SrAl2SnO6 (R32) by mBJ => directional harmonic mean hole mass ⟨1/mh*⟩⁻¹ 2.300 m₀
2H-WSe2, +3.38% shear strain between [11-20] and [1-100] by rev-vdW-DF2 => directional harmonic mean hole mass ⟨1/mh*⟩⁻¹ 0.894 m₀, strain energy 5.639 meV atom⁻¹, shear stress 2.588 GPa; vs measured: WSe2 (monolayer, P63/mmc): hole mass = 0.45 m_e (monolayer, temperature dependence of Shubnikov-de Haas oscillation amplitude)
RuHfBr6 (P-31m, #162) by TASK (remark: doubtful) => directional harmonic mean hole mass ⟨1/mh*⟩⁻¹ 6.771 m₀
2H-WTe2 (P63/mmc, #194), at 2 GPa by r2SCAN+rVV10 (remark: doubtful: two programs disagree under rev-vdW-DF2) => directional harmonic mean hole mass ⟨1/mh*⟩⁻¹ 1.106 m₀